Calculated properties

cubic MnMo2Si [Fm-3m] | MACE-MPA-0 (machine-learned potential) (remark: not the ground state) | bulk modulus K: 215 GPa
CdZnO2 [P3m1], on the lattice of MgZnO2 | MACE-MPA-0 (machine-learned potential) (remark: without LO-TO splitting) | highest Γ-point phonon frequency: 641 cm-1
ZrHfS3Se, nanosheet | DFT (LDA) | IP: 6.1 eV
tetragonal CdPbH4 [P4/mmm], under 6 GPa | DFT (r2SCAN) | DOS within ~0.2 eV of EF: 0.072 states/eV per atom
rhombohedral Fe2OSe [R-3m] | DFT (LDA) (remark: not the ground state; doubtful: it includes the strain energy of another functional's geometry) | ΔHf: -0.4 eV per atom
Sn3MgO4, nanosheet | HSE06@PBE | calculated minimum direct energy gap: 3.560 eV
monoclinic Fe2Ca2Li [C2/c] | DFT-PBE | mean atomic volume: 23 Å3/atom
tetragonal SiGe3 [P-4m2] | WC | calculated E_gap: 0.2 eV
monoclinic V2LiOF7 [Cm] | PBE+U | mean atomic volume: 13 Å3/atom
CuPt-type GaInP2 | MACE-MPA-0 (machine-learned potential) (remark: without LO-TO splitting) | highest Γ-point phonon frequency: 341 cm-1; vs expt.: GaInP2 (alloy, F-43m): highest zone-centre phonon = 372 cm⁻¹ (infrared transmission)
wurtzite CdS [P63mc] | DFT (r2SCAN) | elastic stiffness c33: 92.69 GPa | elastic stiffness c44: 14.90 GPa | isotropic Poisson ratio (VRH): 0.371 | isotropic aggregate VP: 4.205 km s⁻¹ | vt (polycrystal): 1.902 km s⁻¹ | θD^el: 216.9 K; vs expt.: C33 = 93.61 GPa (hexagonal, single crystal, 298 K), C44 = 14.3 GPa (wurtzite, single crystal, isothermal, static bending and torsion), Poisson's ratio = 0.364 (isotropic average of measured elastic constants), longitudinal speed of sound = 4.5 km/s (single crystal, 300 K, piezoelectrically active mode), transverse speed of sound = 1.8 km/s (300 K), Debye temperature = 215 K (wurtzite, calorimetric, low-temperature limit)
monoclinic FePS3 [C2/m] | rev-vdW-DF2 (remark: not the ground state) | a: 5.853 Å | lattice constant b: 10.30 Å | cell length c: 6.529 Å | crystal density: 3.234 g/cm3 | mean distance to the closest neighbouring atom: 2.119 Å | angle between the a and c axes of the conventional cell: 107.3 °; vs expt.: a = 5.95 Å (on the paper's own axes), density = 3.1 g/cm³ (X-ray density, X-ray diffraction)
rhombohedral Co11Mn4Si5 [R-3m] | DFT-PBE | ΔHf: -0.4 eV per atom
trigonal Se [P3221], under 6 GPa | PBE+D3(BJ) (remark: doubtful: the gap is so narrow that the bands may be crossed or inverted) | calculated minimum direct energy gap: 0.045 eV; vs expt.: Se (P3221) at ambient pressure: smallest direct gap = 1.95 eV (at an unstated temperature)
trigonal Al3Ag2 [P-3m1] | DFT (r2SCAN) | DOS within ~0.2 eV of EF: 0.274 states/eV per atom
orthorhombic PdTiSi2 [Pmn21], -0.5% [001] uniaxial strain | DFT-PBEsol | a: 3.915 Å | lattice constant b: 5.736 Å | cell length c: 5.016 Å | crystal density: 6.205 g/cm3 | mean distance to the closest neighbouring atom: 2.523 Å | shortest Si–neighbor distance in the first coordination shell: 2.502 Å
trigonal CdMgNF [P3m1], under 1.5 GPa | MACE-MPA-0 (machine-learned potential) | frequency of the lowest Γ-point optical mode (negative values denote imaginary frequencies): 68.93 cm-1
K2GeF6 [P-3m1] | HSE06@PBE | calculated E_gap: 8.5 eV
tetragonal SrLi4Se2Br2 [P4/mmm] | DFT-PBEsol | calculated E_gap: 2.6 eV
orthorhombic Ga2TeS [Fmmm], under 3 GPa | PET-OMAD-S (machine-learned potential) | mean atomic volume: 22 Å3/atom
trigonal Al2AsSb [P3m1] | DFT (LDA) | elastic stiffness c13: 30.42 GPa | elastic stiffness c33: 135.1 GPa | elastic stiffness c44: 28.44 GPa | isotropic Poisson ratio (VRH): 0.264 | HV (empirical estimate): 5.350 GPa | isotropic aggregate VP: 5.183 km s⁻¹
BaHgS2 [R-3m] | SevenNet-l3i5 (machine-learned potential) | polycrystalline shear modulus in the Voigt-Reuss-Hill approximation: 2.96 GPa | E_VRH: 8.54 GPa | elastic stiffness c11: 24.90 GPa | elastic stiffness c12: 18.82 GPa | elastic stiffness c13: 24.34 GPa | elastic stiffness c33: 54.60 GPa
trigonal MoWSe3Te [P3m1], under 4.5 GPa | PET-OMat-S+D3(BJ) (machine-learned potential) | mean atomic volume: 20 Å3/atom
Mo2SeTe3, nanosheet, uniaxial Δa/a0 = +1% at fixed transverse dimensions, with a the shortest lattice vector | Stillinger-Weber (force field) | strain energy: 0.974 meV atom⁻¹ | in-plane uniaxial stress (+ tensile, − compressive): 0.872 N/m
orthorhombic NiHoGe3 [Cmmm] | DFT-PBE | a: 4.084 Å | lattice constant b: 21.68 Å | cell length c: 4.085 Å
Si5GeN8 [Pm], -1.5% uniaxial strain along [100] | PET-MAD-S 1.6 (machine-learned potential) | strain energy: 2.146 meV atom⁻¹ | uniaxial normal stress (compression negative): -4.203 GPa
monoclinic Hf4S5TeSe2 [Cm] | PET-OMat-S (machine-learned potential) | bulk modulus K: 42 GPa
rhombohedral H2GeMoO6 [R-3] | DFT-PBE | mean atomic volume: 8 Å3/atom
tetragonal Al3GaIn2P6 [P-4m2], -3% (110) biaxial strain, out-of-plane dimension fixed | PET-OMat-S (machine-learned potential) | strain energy: 22.17 meV atom⁻¹ | direction-averaged in-plane stress σip (positive for tension): -5.581 GPa
BaHgF4 [R-3m], at 4 GPa | PBE0@PBE | calculated E_gap: 5.2 eV
trigonal Zr3Ti3C4 [P3m1] | DFT-PBE (remark: doubtful: it includes the strain energy of another functional's geometry) | ΔHf: -0.7 eV per atom
trigonal Zn3Sn5S7Se [P3m1] | PET-OMat-S (machine-learned potential) | ΔHf: -0.5 eV per atom